With r²SCAN+U, we obtain for CaO7P2V (No. 2) a shear modulus of 48.8 GPa, a Young's modulus of 122 GPa, a Poisson ratio of 0.25, a density of 3.43 g/cm³, a hydrostatic bulk modulus of 75.9 GPa and a universal anisotropy index of 1.1. Calculations on Al4Mg4Y5 (No. 87) with r²SCAN yield a shear modulus of 25.9 GPa, a Young's modulus of 67.3 GPa, a Poisson ratio of 0.30, a density of 3.33 g/cm³, a hydrostatic bulk modulus of 56.2 GPa and a universal anisotropy index of 5.7. With r²SCAN+U, we obtain for Fe2GeO5 (No. 63) a shear modulus of 77.9 GPa, a Young's modulus of 206 GPa, a Poisson ratio of 0.32, a density of 4.95 g/cm³, a hydrostatic bulk modulus of 196 GPa and a universal anisotropy index of 0.39. With r²SCAN+rVV10, we obtain for CH3KO4S (No. 14) a shear modulus of 11.5 GPa, a Young's modulus of 29.4 GPa, a Poisson ratio of 0.28, a density of 2.21 g/cm³, a hydrostatic bulk modulus of 21.7 GPa and a universal anisotropy index of 0.45. With r²SCAN, we obtain for Ca3N8O6P6 (No. 147) a shear modulus of 41.1 GPa, a Young's modulus of 108 GPa, a Poisson ratio of 0.31, a density of 3.24 g/cm³, a hydrostatic bulk modulus of 94.4 GPa and a universal anisotropy index of 2.3. With r²SCAN, we obtain for Ba2LaO6Pt (No. 225) a shear modulus of 48.9 GPa, a Young's modulus of 131 GPa, a Poisson ratio of 0.34, a density of 7.39 g/cm³, a hydrostatic bulk modulus of 135 GPa and a universal anisotropy index of 1.8. With r²SCAN, we obtain for Ba5BiGa2 (No. 140) a shear modulus of 13.4 GPa, a Young's modulus of 33.5 GPa, a Poisson ratio of 0.25, a density of 5.17 g/cm³, a hydrostatic bulk modulus of 22.1 GPa and a universal anisotropy index of 0.48. With r²SCAN, we obtain for Ga6HfNb (No. 123) a shear modulus of 94.6 GPa, a Young's modulus of 227 GPa, a Poisson ratio of 0.20, a density of 8.84 g/cm³, a hydrostatic bulk modulus of 125 GPa and a universal anisotropy index of 0.22. Calculations on C2Ge2Ta3V (No. 156) with r²SCAN yield a shear modulus of 108 GPa, a Young's modulus of 276 GPa, a Poisson ratio of 0.28, a density of 11.7 g/cm³, a hydrostatic bulk modulus of 214 GPa and a universal anisotropy index of 1.0. With r²SCAN, we obtain for Ag5Al6Zn (No. 12) a shear modulus of 28.3 GPa, a Young's modulus of 77.4 GPa, a Poisson ratio of 0.37, a density of 6.52 g/cm³, a hydrostatic bulk modulus of 98.1 GPa and a universal anisotropy index of 2.7. Calculations on FePt2Ti (No. 139) with r²SCAN yield a shear modulus of 107 GPa, a Young's modulus of 277 GPa, a Poisson ratio of 0.29, a density of 14.2 g/cm³, a hydrostatic bulk modulus of 219 GPa and a universal anisotropy index of 0.81. Calculations on Ca3P4Si (No. 62) with r²SCAN yield a shear modulus of 31.5 GPa, a Young's modulus of 79.2 GPa, a Poisson ratio of 0.26, a density of 2.59 g/cm³, a hydrostatic bulk modulus of 53.4 GPa and a universal anisotropy index of 0.44. With r²SCAN, we obtain for Co5Fe (No. 65) a shear modulus of 78.3 GPa, a Young's modulus of 208 GPa, a Poisson ratio of 0.33, a density of 8.83 g/cm³, a hydrostatic bulk modulus of 204 GPa and a universal anisotropy index of 3.2. With r²SCAN, we obtain for Y2AuGa (P21/m) a shear modulus of 40.2 GPa, a Young's modulus of 103 GPa, a Poisson ratio of 0.28, a density of 7.71 g/cm³, a hydrostatic bulk modulus of 78.9 GPa and a universal anisotropy index of 1.0. With r²SCAN, we obtain for β-beryllium a shear modulus of 87.5 GPa, a Young's modulus of 215 GPa, a Poisson ratio of 0.23, a density of 1.92 g/cm³, a hydrostatic bulk modulus of 134 GPa and a universal anisotropy index of 8.9. Experiment gives Be (Im-3m) a density of 1.806 g/cm³ (bcc, 1523 K). Experiment gives Be (P63/mmc) a shear modulus of 151 GPa (polycrystal, 298 K) and a Poisson's ratio of 0.08 (I-70A commercial grade). Experiment gives Be (hcp, P63/mmc) a Young's modulus of 310 GPa and a bulk modulus of 110 GPa (298 K, annealed). Calculations on Ba8Pd5Rh (No. 82) with r²SCAN yield a shear modulus of 11.7 GPa, a Young's modulus of 30.7 GPa, a Poisson ratio of 0.31, a density of 6.21 g/cm³, a hydrostatic bulk modulus of 27.5 GPa and a universal anisotropy index of 0.56. Calculations on ordered Hf0.5Zr0.5As (No. 164) with r²SCAN yield a shear modulus of 71.4 GPa, a Young's modulus of 181 GPa, a Poisson ratio of 0.27, a density of 8.65 g/cm³, a hydrostatic bulk modulus of 130 GPa and a universal anisotropy index of 0.93. With r²SCAN+U, we obtain for DyMn2O5 (No. 55) a shear modulus of 91.9 GPa, a Young's modulus of 235 GPa, a Poisson ratio of 0.28, a density of 6.70 g/cm³, a hydrostatic bulk modulus of 172 GPa and a universal anisotropy index of 0.35. As measured, DyMn2O5 (Pbam) has a density of 6.5 g/cm³ (pycnometry). Calculations on Pd5PtCu6 (Cmmm) with r²SCAN yield a shear modulus of 50.1 GPa, a Young's modulus of 138 GPa, a Poisson ratio of 0.37, a density of 11.6 g/cm³, a hydrostatic bulk modulus of 180 GPa and a universal anisotropy index of 4.8. With r²SCAN+rVV10, we obtain for LiOH·H2O (C2/m) a shear modulus of 17.4 GPa, a Young's modulus of 45.3 GPa, a Poisson ratio of 0.31, a density of 1.59 g/cm³, a hydrostatic bulk modulus of 36.3 GPa and a universal anisotropy index of 0.98. As measured, LiOH·H2O (C2/m) has a density of 1510 kg/m³ (monoclinic, 298 K). Calculations on As3La4N2Sr2 (No. 139) with r²SCAN+rVV10 yield a shear modulus of 33.7 GPa, a Young's modulus of 86.4 GPa, a Poisson ratio of 0.28, a density of 5.55 g/cm³, a hydrostatic bulk modulus of 65.9 GPa and a universal anisotropy index of 0.34. Calculations on germanium monotelluride (No. 166) with r²SCAN+rVV10 yield a shear modulus of 21.4 GPa, a Young's modulus of 51.3 GPa, a Poisson ratio of 0.20, a density of 5.84 g/cm³, a hydrostatic bulk modulus of 23.7 GPa and a universal anisotropy index of 2.4. Measurements on GeTe (R3m) find a shear modulus of 23.4 GPa (ultrasonic pulse-echo time of flight), a Young's modulus of 50.9 GPa (resonant ultrasound spectroscopy at room temperature), a Poisson's ratio of 0.27 (resonant ultrasound spectroscopy at room temperature), a density of 6.14 g/cm³ and a bulk modulus of 36.7 GPa (resonant ultrasound spectroscopy at room temperature). Calculations on CuLuO8W2 (No. 13) with r²SCAN yield a shear modulus of 46.0 GPa, a Young's modulus of 122 GPa, a Poisson ratio of 0.33, a density of 8.51 g/cm³, a hydrostatic bulk modulus of 114 GPa and a universal anisotropy index of 0.98. Calculations on Al9Ir2Sr (No. 191) with r²SCAN yield a shear modulus of 57.6 GPa, a Young's modulus of 143 GPa, a Poisson ratio of 0.24, a density of 5.18 g/cm³, a hydrostatic bulk modulus of 92.7 GPa and a universal anisotropy index of 0.14.